First-principles data

DFT-r2SCAN predicts that Al2B3As3Sb2 [Imm2] (at 16 GPa) (remark: doubtful: the k-mesh, or the interpolation on it, may be too coarse) has a density of states within about 0.2 eV of the Fermi level of 0.172 states/eV per atom. DFT-r2SCAN gives tetragonal SnSr2O3F2 [P4/nmm] a hole mass (harmonic mean over directions) of 1.424 m_e. SOGGA predicts that rhombohedral PbAgP [R3m] has a lowest optical phonon at the zone centre (negative if imaginary) of 41.74 cm⁻¹. r²SCAN+rVV10 gives triclinic As3P [P-1] an energy of formation of 0.03 eV/atom. RPA@PBEsol predicts that MnFeAl2 [Fm-3m] (remark: doubtful: it includes the strain energy of another functional's geometry) has an energy of formation of -0.23 eV/atom. Experimentally, Si0.5Ge0.5 (alloy, amorphous) has an optical gap of 1.45 eV (film, hydrogenated a-Si,Ge:H, about 50 at.% Ge, glow discharge, Tauc plot). DFT-PBEsol predicts that wurtzite SiGe [P6_3mc] (at p = 3 GPa) has a theoretical band gap of 0.29 eV. Experimentally, ZnTe (F-43m) has a formation enthalpy of -28.1 kcal/mol, or -0.609 eV/atom (298 K). PET-OMAD-S (machine-learned potential) predicts that hexagonal ZnTe [P6_3mc] has an energy of formation of -0.40 eV/atom. DFT-HSE06 gives tetragonal AlCaSr2 [P4mm] (remark: without LO-TO splitting) a top optical phonon of 197 cm-1. DFT-HSE06 predicts that cubic GaRbH4 [F-43m] (under biaxial strain of +0.5% in the (111) plane) has a theoretical band gap of 5.89 eV. PET-OMat-S (machine-learned potential) gives Cs2RhClBr5 [I4mm] (remark: without LO-TO splitting) a top optical phonon of 279 cm-1. r²SCAN+D3(BJ) predicts that rhombohedral Sn3SeS5 [R3] (uniaxial strain ε = -2.25% along [11-20]) (remark: without LO-TO splitting) has a top optical phonon of 343 cm-1. PBEsol+U predicts that orthorhombic Pt6Rh4NdLa [Immm] has a density of states within about 0.4 eV of the Fermi level of 0.775 states/eV per atom, a spin polarisation near the Fermi level of 0.26 % and a largest spin moment on one atom of 1.001 μB. Measurements on BaFeO3 (Pm-3m) find a saturation moment per atom of 0.7 μB (cubic perovskite, powder, in a saturating field, magnetisation). DFT-PBEsol gives cubic BaFeO3 [Pm-3m] a net moment of 0.70 μB/atom. DFT-HSE06 gives monoclinic GaBa2K2BO6 [Cm] an energy of formation of -2.21 eV/atom. HLE17 predicts that AgPbBrCl2 [Pm] has a theoretical band gap of 3.57 eV. WC gives rhombohedral AlV2C [R3m] a density of states within about 0.2 eV of the Fermi level of 0.541 states/eV per atom and a mean Fermi velocity of 3.176 10⁵ m/s. DFT-r2SCAN predicts that orthorhombic NaK2I2Br [Immm] has an energy of formation of -1.82 eV/atom. DFT-r2SCAN predicts that orthorhombic ZnRbI3 [Cmc2_1] has a highest zone-centre vibration of the computed cell of 194.4 cm⁻¹. As measured, unstrained ZnSiP2 (I-42d) has a = 5.4, c = 10.44 Å and a density of 3.39 g/cm³ (X-ray). DFT-r2SCAN gives chalcopyrite ZnSiP2 (uniaxial strain ε = +0.8% along [100]) a lattice constant c of 10.43 Å, a density of 3.409 g/cm³, a mean distance to the nearest neighbour of 2.282 Å, a shortest distance from Zn to its first shell of neighbours of 2.364 Å, a longest distance from Zn to its first shell of neighbours of 2.365 Å and a mean transverse strain of -0.237 %. Experiment gives unstrained Cu2ZnSiS4 (orthorhombic, wurtzite-derived, Pmn21) a band gap of 3.04 eV. SCAN+rVV10 predicts that Cu2ZnSiS4 [Pc] (+1.2% biaxial strain in the (100) plane) has a theoretical band gap of 2.02 eV. DFT-HSE06 predicts that tetragonal AlMnSi [I4/mmm] (same cell size and shape as MnGaSi) has a lowest optical phonon at the zone centre (negative if imaginary) of 131.0 cm⁻¹. DFT-r2SCAN gives tetragonal Ca4AsSeSCl [I-4m2] an energy of formation of -2.17 eV/atom. DD-RSH-CAM gives trigonal MgBa2F6 [P-3m1] a theoretical smallest direct gap of 13.45 eV. DFT (LDA) predicts that hexagonal AlAuHf [P6_3/mmc] has a theoretical band gap of 0.00 eV.